{"compound": "Ca3Ag4In2", "space_group": "C2/m", "method": "vdW-DF", "density of electronic states g(E) within roughly 0.2 eV on either side of the Fermi level [states/eV per atom]": 0.580}
{"compound": "ordered W0.5Mo0.5Ni", "space_group": "P4/mmm", "system": "constrained to the WMoRu2 lattice", "method": "rMS-RPBEl", "density of electronic states g(E) within roughly 0.2 eV on either side of the Fermi level [states/eV per atom]": 1.079, "mean Fermi speed [10⁵ m/s]": 3.307}
{"compound": "B20 PtAl", "space_group": "P213", "system": "-2.4% uniaxial strain along [001], other dimensions held", "method": "TASK", "density of electronic states g(E) within roughly 0.2 eV on either side of the Fermi level [states/eV per atom]": 0.158}
{"compound": "V5CoGe2", "space_group": "P-4m2", "method": "DFT-r2SCAN", "density of electronic states g(E) within roughly 0.2 eV on either side of the Fermi level [states/eV per atom]": 0.754}
{"compound": "Bi3Se4", "space_group": "R-3m", "method": "r2SCAN+rVV10", "density of electronic states g(E) within roughly 0.2 eV on either side of the Fermi level [states/eV per atom]": 0.382, "elastic stiffness constant C11 [GPa]": 49.71, "elastic stiffness constant C12 [GPa]": 62.65, "elastic stiffness constant C13 [GPa]": 25.50, "elastic stiffness constant C33 [GPa]": 32.76, "elastic stiffness constant C44 [GPa]": 19.17}
{"compound": "Ta3Ru3AgAl", "space_group": "Pmm2", "system": "constrained to the Mo3Ru3AgAl lattice", "method": "r2SCAN+SOC", "density of electronic states g(E) within roughly 0.2 eV on either side of the Fermi level [states/eV per atom]": 0.658}
{"compound": "RbCo3O6", "space_group": "C2/m", "system": "(010) plane strained biaxially by +2%", "method": "PBEsol+SOC", "density of electronic states g(E) within roughly 0.2 eV on either side of the Fermi level [states/eV per atom]": 0.671, "largest on-site spin moment [μ_B]": 0.546, "largest single-atom μ_orb (magnitude) [μ_B]": 0.065}
{"compound": "YPtSn", "space_group": "F-43m", "method": "DFT-r2SCAN", "density of electronic states g(E) within roughly 0.2 eV on either side of the Fermi level [states/eV per atom]": 0.963, "mean Fermi speed [10⁵ m/s]": 3.342, "Voigt–Reuss–Hill shear modulus [GPa]": 35.78, "aggregate Young's modulus Y (VRH) [GPa]": 96.11, "elastic stiffness constant C11 [GPa]": 166.4, "elastic stiffness constant C12 [GPa]": 70.03}
{"compound": "V5Se4", "space_group": "I4/m", "method": "MVS", "density of electronic states g(E) within roughly 0.2 eV on either side of the Fermi level [states/eV per atom]": 0.738}
{"compound": "NiAu8", "space_group": "I4/mmm", "method": "DFT-r2SCAN", "density of electronic states g(E) within roughly 0.2 eV on either side of the Fermi level [states/eV per atom]": 0.374}
{"compound": "Sn3Se4Te2", "space_group": "P-6m2", "method": "mTASK", "remark": "doubtful", "density of electronic states g(E) within roughly 0.2 eV on either side of the Fermi level [states/eV per atom]": 0.391}
{"compound": "Ru2NiGa2", "space_group": "I4mm", "system": "constrained to the Ru2NiAl2 lattice", "method": "DFT-r2SCAN", "density of electronic states g(E) within roughly 0.2 eV on either side of the Fermi level [states/eV per atom]": 1.134}
{"compound": "BaPdBi2", "space_group": "Cmcm", "system": "constrained to the BaPdSb2 lattice", "method": "r2SCAN+SOC", "density of electronic states g(E) within roughly 0.2 eV on either side of the Fermi level [states/eV per atom]": 0.295}
{"compound": "MgAg6Al", "space_group": "P4/mmm", "method": "DFT-PBEsol", "density of electronic states g(E) within roughly 0.2 eV on either side of the Fermi level [states/eV per atom]": 0.292}
{"compound": "Zr6CuSn", "space_group": "Pm-3", "method": "DFT-HSE06", "density of electronic states g(E) within roughly 0.2 eV on either side of the Fermi level [states/eV per atom]": 0.412}
{"compound": "ordered Mo0.5W0.5Pt2", "space_group": "C2/m", "system": "(100) plane strained biaxially by -1.6%", "method": "vdW-DF-C09", "density of electronic states g(E) within roughly 0.2 eV on either side of the Fermi level [states/eV per atom]": 0.563}
{"compound": "Ge5Si4C", "space_group": "Imm2", "system": "(001) plane strained biaxially by +0.5%", "method": "GFN1-xTB (tight binding)", "density of electronic states g(E) within roughly 0.2 eV on either side of the Fermi level [states/eV per atom]": 0.051, "strain energy per atom [meV atom⁻¹]": 0.410, "mean in-plane normal stress in the tension-positive convention [GPa]": 0.715}
{"compound": "Sc2Cr2CSi2", "space_group": "C2/m", "system": "at 12 GPa", "method": "DFT-r2SCAN", "density of electronic states g(E) within roughly 0.2 eV on either side of the Fermi level [states/eV per atom]": 0.318}
{"compound": "Sc2TiPd", "space_group": "P4/mmm", "system": "on the lattice of Sc2ZrPd", "method": "MS2", "remark": "doubtful", "density of electronic states g(E) within roughly 0.2 eV on either side of the Fermi level [states/eV per atom]": 1.365, "mean Fermi speed [10⁵ m/s]": 2.315}
{"compound": "TiOsFeAl", "space_group": "F-43m", "system": "(001) biaxial strain, ε_∥ = +3.6%, ε_⊥ = 0", "method": "DFT-PBEsol", "density of electronic states g(E) within roughly 0.2 eV on either side of the Fermi level [states/eV per atom]": 0.824, "mean Fermi speed [10⁵ m/s]": 2.424, "spin polarization near the Fermi level [%]": -70.76, "largest on-site spin moment [μ_B]": 1.007, "spin-orbit-induced magnetic anisotropy energy (positive for an easy axis) [meV atom⁻¹]": -0.088, "uniaxial magnetocrystalline anisotropy constant K_u (positive for easy axis) [MJ/m³]": -1.003}
{"compound": "kravtsovite (PdAg2S)", "method": "DFT-r2SCAN", "density of electronic states g(E) within roughly 0.2 eV on either side of the Fermi level [states/eV per atom]": 0.107}
{"compound": "NbO2", "space_group": "I4_1/amd", "system": "(001) plane strained biaxially by +3%", "method": "LAK", "density of electronic states g(E) within roughly 0.2 eV on either side of the Fermi level [states/eV per atom]": 0.305}
{"compound": "Ga3Se4", "space_group": "R-3m", "method": "DFT-r2SCAN", "density of electronic states g(E) within roughly 0.2 eV on either side of the Fermi level [states/eV per atom]": 0.162}
{"compound": "TiNb2Pb", "space_group": "P42/mmc", "method": "LDA (VWN)", "density of electronic states g(E) within roughly 0.2 eV on either side of the Fermi level [states/eV per atom]": 1.639, "largest on-site spin moment [μ_B]": 0.000}
{"compound": "Co2FeAl", "space_group": "Fm-3m", "system": "(110) plane strained biaxially by +1.6%", "method": "DFT-HSE06", "density of electronic states g(E) within roughly 0.2 eV on either side of the Fermi level [states/eV per atom]": 0.300, "spin polarization near the Fermi level [%]": -8.21, "largest on-site spin moment [μ_B]": 3.167, "experiment": "CoFe0.5Al0.5 (Pm-3m): ordered moment = 2.68 μB (film, 10 nm, for Fe, 300 K, XMCD sum rules)"}
{"compound": "Al2TaC2", "space_group": "Immm", "system": "at 1.5 GPa", "method": "r2SCAN-L", "density of electronic states g(E) within roughly 0.2 eV on either side of the Fermi level [states/eV per atom]": 0.385}
{"compound": "V3GeC", "space_group": "Cmcm", "method": "TM", "density of electronic states g(E) within roughly 0.2 eV on either side of the Fermi level [states/eV per atom]": 0.614}
{"compound": "HfTaSnS6", "space_group": "P3m1", "method": "MS2", "density of electronic states g(E) within roughly 0.2 eV on either side of the Fermi level [states/eV per atom]": 0.267}
{"compound": "Nb", "space_group": "Fd-3m", "method": "DFT-r2SCAN", "density of electronic states g(E) within roughly 0.2 eV on either side of the Fermi level [states/eV per atom]": 0.964, "Voigt–Reuss–Hill shear modulus [GPa]": 47.78, "aggregate Young's modulus Y (VRH) [GPa]": 131.5, "ΔE vs. BCC [meV atom⁻¹]": 149.3, "VRH Poisson's ratio": 0.376, "longitudinal sound speed in the polycrystalline material [km s⁻¹]": 5.400, "experiment": "Nb (Im-3m): Poisson's ratio = 0.39 (298 K), longitudinal speed of sound = 5068 m/s, or 5.068 km/s (293 K); Nb (bcc, Im-3m): shear modulus = 38 GPa, Young's modulus = 104.9 GPa (polycrystal, 298 K)"}
{"compound": "Ge2SnTe4", "space_group": "C2/m", "system": "(001) biaxial strain, ε_∥ = -2.4%, ε_⊥ = 0", "method": "DFT-r2SCAN", "density of electronic states g(E) within roughly 0.2 eV on either side of the Fermi level [states/eV per atom]": 0.352, "mean in-plane normal stress in the tension-positive convention [GPa]": -2.382}
{"compound": "Pu4SeS3", "space_group": "Pm-3m", "system": "+2.4% biaxial strain in the (001) plane", "method": "DFT (LDA)", "density of electronic states g(E) within roughly 0.2 eV on either side of the Fermi level [states/eV per atom]": 3.389, "spin polarization near the Fermi level [%]": 89.37, "largest on-site spin moment [μ_B]": 4.824, "strain energy per atom [meV atom⁻¹]": 19.27, "mean in-plane normal stress in the tension-positive convention [GPa]": 5.591}
{"compound": "CdGa3", "space_group": "Cmmm", "system": "+2% uniaxial strain along [010], other dimensions held", "method": "BEEF-vdW", "density of electronic states g(E) within roughly 0.2 eV on either side of the Fermi level [states/eV per atom]": 0.418, "applied uniaxial stress (σ > 0 for tension) [GPa]": 1.257}